First-principles data

formula & symmetry & system & method & remark & result & measured \\
\hline
Zr$_{4}$SiC$_{2}$ & Cmcm, No. 63 & - & GGA-PBEsol & doubtful: it relaxed to a cell whose proportions differ from the given one's by over 8% & D(E) averaged from about 0.4 eV below to about 0.4 eV above E$_{F}$ 0.493 states/eV per atom & - \\
Ni & Fm-3m & Nb substituting for Ni, 1 in 27 & r²SCAN & - & unit-cell parameter a 3.505 Å; mean dopant–neighbour distance over the 12 closest atoms 2.504 Å; relative variation of the volume per atom 2.526 % & - \\
Y$_{5}$NiPb$_{3}$ & P6$_{3}$/mcm, No. 193 & neutral Pb vacancy defect, 36-atom simulation cell, with respect to the elemental phases & GGA-PBEsol & - & defect formation energy 2.82 eV & - \\
lithium manganese dioxide (LiMnO$_{2}$) & Fddd, No. 70 & - & r2SCAN+rVV10 & - & maximum local spin moment 3.365 μ_B & LiMnO2 (Pmmn): ordered moment 3.69 μB (for Mn, at 11 K, by neutron diffraction, on a powder) \\
strontium dithionate (SrS$_{2}$O$_{6}$) & R3, No. 146 & 2D form, 1L & r2SCAN+D3(BJ) & - & energy of cleavage 0.12 J m-2 & - \\
V3Ir & Fm-3m & (110) surface, 4.2 Å film & r²SCAN & - & E$_{vac}$ − E$_{F}$ 4.68 eV & - \\
Ca4Cu3Al & Pmm2 & Ag substituting for Cu (site 1 of 3), 1 in 12 & r²SCAN & - & ΔE$_{sub}$ -0.37 eV & - \\
Heusler TiPd$_{2}$Al(110) slab & - & t$_{film}$ = 15.3 Å & SOGGA & doubtful: it includes the strain energy of another functional's geometry & specific surface energy 1.78 J m-2 & - \\
Rb$_{5}$AgO$_{2}$S & P4/mmm, No. 123 & - & MS0 & - & E$_{form}$ -1.06 eV atom⁻¹ & - \\
TlIn$_{7}$Te$_{4}$ & Cm, No. 8 & - & r²SCAN & doubtful: it includes the strain energy of another functional's geometry & enthalpy of mixing ΔH$_{mix}$ from the P63/mmc end members In$_{2}$Te and Tl$_{2}$Te 3.385 meV atom⁻¹ & - \\
GaAl$_{2}$N$_{3}$ & I$\bar{4}$m2, No. 119 & - & SevenNet-l3i5 (machine-learned potential) & - & E$_{form}$ -1.13 eV atom⁻¹ & - \\
ordered InTe$_{0.5}$S$_{0.5}$ & - & neutral Te vacancy defect in a sheet, calculated in a cell of 36 atoms & LDA & doubtful & E$_{vac}$ − E$_{VBM}$ 5.96 eV & - \\